Calculated properties

GaScCu₂O₄ [R3̄m], (1+1) SL by MACE-MPA-0 (machine-learned potential) → cell volume per atom 12.4 Å3/atom
3C-SiC [F-43m], at 9 GPa by GGA-PBEsol → cell volume per atom 10.0 Å3/atom; vs experiment: SiC (F-43m) at ambient pressure: volume 10.35 Å³/atom (diffraction)
IrRu [P3̄m1] by GGA-PBEsol → cell volume per atom 13.7 Å3/atom
AlScN₂ [P4̄m2] by MS2 → cell volume per atom 12.4 Å3/atom
InAl [P4/mmm] by PET-OMAD-S (machine-learned potential) → cell volume per atom 21.1 Å3/atom
Al3P2Sb [I-4m2] by PBE+D3 → cell volume per atom 23.3 Å3/atom
CaPd2Si2 [I4/mmm] by GGA-PBEsol → cell volume per atom 17.1 Å3/atom
NaNCO [R3m] by PET-OMAD-S (machine-learned potential) → cell volume per atom 14.3 Å3/atom; vs experiment: volume 13.93 Å³/atom (diffraction)
rock-salt SnTe [Fm-3m], at 6 GPa by GGA-PBE → cell volume per atom 29.2 Å3/atom; vs experiment: SnTe (Fm-3m) at ambient pressure: volume 31.11 Å³/atom (diffraction)
fcc Ti by GGA-PBEsol → cell volume per atom 16.7 Å3/atom; vs experiment: Ti (P63/mmc): volume 17.66 Å³/atom (diffraction)
NbHfCSi [P4/mmm] by PET-OMat-S (machine-learned potential) → cell volume per atom 15.1 Å3/atom
TiTaCo6 [P-6m2] by EAM (force field) → cell volume per atom 12.4 Å3/atom